Simulation summary

La2TiO5 (No. 63) was studied in DFT-HSE06, where its atomic volume equals 15.8 Å3/atom. Measurements on La2TiO5 (Pnma) find a volume of 15.46 Å³/atom (293 K, diffraction). Within DFT-r2SCAN, Sr2Si3 (No. 63) is found to have an atomic volume of 24.6 Å3/atom. Within DFT-PBEsol, Mo2As3P (No. 8) is found to have an atomic volume of 15.9 Å3/atom. Within DFT-r2SCAN, Hf3Al4C6 (No. 166) is found to have an atomic volume of 11.9 Å3/atom. orthorhombic ZnSiN2 (Pna21) was studied in r2SCAN+D4, where its atomic volume equals 10.2 Å3/atom. Within DFT-r2SCAN, TlV3O9 (C2/c) is found to have an atomic volume of 17.4 Å3/atom. Within r2SCAN+rVV10, CoAsS (No. 198) is found to have an atomic volume of 14.2 Å3/atom. In the lab, CoAsS (Pca21) shows a volume of 14.49 Å³/atom (diffraction). Hf2C (Fd-3m) was studied in DFT-r2SCAN, where its atomic volume equals 16.5 Å3/atom.